Calculated properties

Within PET-MAD-S 1.6 (machine-learned potential), tetragonal AuGaS2 (space group I-42d, tetragonal) is found to have a volume of 21.1 Å³ per atom. rhombohedral Pb4MgS5 (space group R-3m, rhombohedral) was studied in HSE06 hybrid DFT, where its volume equals 24.7 Å³ per atom. Within r2SCAN meta-GGA, tetragonal NiRh2 (space group I4/mmm, tetragonal) is found to have a volume of 12.7 Å³ per atom. NiCoO2 (space group R-3m) (+1.2% biaxial strain in the (0001) plane) was studied in DFT (PBEsol), where its volume equals 9.5 Å³ per atom. In experiments on CdCN2 (R-3m), the volume is 13.10 Å³/atom (diffraction). rhombohedral CdCN2 (space group R-3m, rhombohedral) was studied in DFT-LDA, where its volume equals 12.6 Å³ per atom. La2Ru3Co (space group R-3m) was studied in BEEF-vdW, where its volume equals 18.7 Å³ per atom. Within PET-OMat-S (machine-learned potential), monoclinic LaIn2BiTe2S2 (space group P2/m, monoclinic) is found to have a volume of 33.0 Å³ per atom. Experiment gives Zr3N4 (I-43d) a volume of 10.94 Å³/atom (diffraction). c-Zr3N4 (space group I-43d, cubic) was studied in HSE06 hybrid DFT, where its volume equals 10.9 Å³ per atom.